Calculated properties

Task: estimate the PET-OMat-S (machine-learned potential) result for orthorhombic SnHfO$_4$ (space group Cmmm) (remark: without LO-TO splitting).
Answer: highest Γ-point phonon frequency 737 1/cm

Q: What does DFT-LDA give for monoclinic Si$_4$GeSn$_3$ (space group P2) (remark: without LO-TO splitting)?
A: The highest Γ-point phonon frequency is 428 1/cm.

Task: estimate the DFT (PBEsol) result for orthorhombic AlGaInSb$_3$ (space group Imm2) (applied [010]–[100] shear of +1.5%) (remark: without LO-TO splitting).
Answer: highest Γ-point phonon frequency 316 1/cm

Task: estimate the DFT-LDA result for a two-dimensional crystal of GaInSe$_2$ (remark: without LO-TO splitting).
Answer: highest Γ-point phonon frequency 279 1/cm

Q: What does MACE-MPA-0 (machine-learned potential) give for hexagonal SnAl$_3$IrMn$_3$ (space group P$\bar{6}$m2) (remark: without LO-TO splitting)?
A: The highest Γ-point phonon frequency is 290 1/cm.

Task: estimate the DFT (PBE) result for rock-salt ScN (space group Fm-3m) (+2% biaxial strain in the (111) plane) (remark: without LO-TO splitting).
Answer: highest Γ-point phonon frequency 252 1/cm
Experiment gives ScN (Fm-3m) a highest zone-centre phonon of 340.7 cm⁻¹ (film, spectroscopic ellipsometry).

Task: estimate the DFT (PBE) result for diamond cubic Si (space group Fd-3m) (remark: without LO-TO splitting).
Answer: highest Γ-point phonon frequency 503 1/cm
Experimentally, it has a highest zone-centre phonon of 520 cm⁻¹ (Raman scattering).

Q: What does SevenNet-l3i5 (machine-learned potential) give for orthorhombic Sn$_8$AgCo (space group C222) (remark: without LO-TO splitting)?
A: The highest Γ-point phonon frequency is 150 1/cm.